FeAsS (P21/c), (001) surface, 10.7 Å film by LAK (remark: doubtful) → work function φ 5.0 eV
C2 Ta1 V1 (P4/mmm) by WC (remark: doubtful: it includes the strain energy of another functional's geometry) → ΔH_f -0.5 eV atom⁻¹
ordered Cs0.25K0.75F (Pm-3m) by DFT-r2SCAN → calculated E_gap 5.7 eV
ordered Zr0.5Hf0.5O2 (P-4m2), V_{Zr}^{0}, 24-atom cell by DFT-PBEsol → mean radial displacement of the defect's first coordination shell (positive outward) 0.060 angstrom, greatest distance moved by any host atom 0.305 angstrom
CsRbPt3S4 (Fmm2) by DFT-r2SCAN → hole effective mass (harmonic mean over directions) 1.125 m_e
ordered Ga0.6Al0.4As0.4Sb0.6(010) surface (Cm), 8.4 Å film by DFT (LDA) (remark: doubtful: it includes the strain energy of another functional's geometry) → surface energy σ 0.7 J/m^2
Li2 O6 Te1 Zr1 (R3), Ni_{Li} (site 2 of 2), 1 in 8 by DFT-r2SCAN (remark: doubtful: the moment doesn't fit the electron count, so bands are partly filled on this k-mesh) → calculated maximum bandgap in the neighbourhood of the Fermi energy 2.484 eV, calculated gap between the highest occupied and lowest unoccupied levels 0.000 eV [lab value: undoped Li2 O6 Te1 Zr1 (R3): band gap = 4.06 eV]
Na2 O3 Zn2 (P21/c), V_{O}^{0} (6-fold site), 28-atom cell, from the pure elements by MACE-MPA-0 (machine-learned potential) → formation energy E_f 4.3 eV
Mn1 P2 V1(010) surface (Pmn21), 15.8 Å film by DFT-PBEsol (remark: doubtful) → work function φ 4.9 eV
Co1 Cu2, (0001) thin film, about 13 Å thick ({111} on the underlying cubic axes) by DFT (LDA) → mean density of states in a window of roughly ±0.2 eV centred on E_F 0.960 states/eV per atom, spin polarisation near the Fermi level -64.25 %, highest spin magnetic moment among all atomic sites 1.526 Bohr magnetons
Sb2S3 (diantimony trisulfide), ultrathin sheet by PBEsol+D3(BJ) → ionization potential 5.2 eV
In3PAs2 (P3m1), (11-20) surface, 6.4 Å film by DFT-PBEsol → CBM depth below vacuum 4.6 eV